Cd2MgS3 [I4/mmm] was studied in r2SCAN, where its mean atomic volume equals 19.5 Å³/atom.

PtCo4Fe [F-43m, No. 216] was studied in HSE06, where its mean atomic volume equals 12.8 Å³/atom.

B2 IrAl [Pm-3m] (+1.5% uniaxial strain along [001]) was studied in HSE06, where its mean atomic volume equals 13.3 Å³/atom.

Within LDA, Al3Fe4Mn [P4/mmm, No. 123] (-2% uniaxial strain along [001]) (remark: doubtful) is found to have a mean atomic volume of 10.8 Å³/atom.

Within EAM (force field), Ni2Cu4Al9 [P-3m1] is found to have a mean atomic volume of 15.9 Å³/atom.

Within GFN1-xTB (tight binding), ordered In0.4Al0.6P [R3m, No. 160] is found to have a mean atomic volume of 23.4 Å³/atom.

ordered Mg0.5Cd0.5Te [P-3m1, No. 164] was studied in r2SCAN-L, where its mean atomic volume equals 27.3 Å³/atom.

Within r2SCAN, cubic Ag3PO4 (+0.75% biaxial strain in the (001) plane) is found to have a mean atomic volume of 13.7 Å³/atom. Experimentally, unstrained Ag3PO4 (P-43n) has a volume of 13.68 Å³/atom (diffraction).

Within r2SCAN+SOC, Nb6MgPd3 [Amm2] is found to have a mean atomic volume of 17.1 Å³/atom.

Hf6Co4Si3Ge3 [Amm2] was studied in SevenNet-0 (machine-learned potential), where its mean atomic volume equals 15.7 Å³/atom.

LuAu3As2 [C2/m] was studied in PBEsol, where its mean atomic volume equals 19.6 Å³/atom.

Within BEEF-vdW, SnCoO3 [R-3, No. 148] (-1% uniaxial strain along [0001]) is found to have a mean atomic volume of 11.8 Å³/atom.

Ru4Ti3Mg [R-3m, No. 166] was studied in PBEsol, where its mean atomic volume equals 14.2 Å³/atom.

Cs2SiH6 [Fm-3m, No. 225] (+1% uniaxial strain along [001]) was studied in HSE06, where its mean atomic volume equals 17.3 Å³/atom.

Within r2SCAN+D3(BJ)-ATM, ordered CuIn0.5Ga0.5O2 [R-3m, No. 166] is found to have a mean atomic volume of 12.2 Å³/atom.

Zr2Pt2GaBi [I-42d] (-1% biaxial strain in the (110) plane) was studied in HSE06, where its mean atomic volume equals 20.9 Å³/atom.